Calculations on Se (#221) with PBE+D3(BJ) yield a bulk modulus of 79 GPa. In the lab, Se (P3221) shows a bulk modulus of 14.9 GPa (single crystal, high-pressure single-crystal X-ray diffraction).
With CHGNet 0.3.0 (machine-learned potential), we obtain for CuInAl (Amm2) (+1.5% uniaxial strain along [100]) (remark: doubtful: it relaxed to a cell whose proportions differ from the given one's by over 8%) an energy relative to the unstrained cell of 0.318 meV/atom and a uniaxial stress, positive in tension of 0.385 GPa.
Calculations on LaAuCdCu intermetallic (#216) (P = 2 GPa) with SevenNet-l3i5 (machine-learned potential) yield a volume of 21.6 Å³/atom.
Calculations on Ti2Ga intermetallic (#194) (P = 7.5 GPa) with PET-OMat-S (machine-learned potential) (remark: without LO-TO splitting) yield a highest zone-center phonon frequency of 315 cm-1.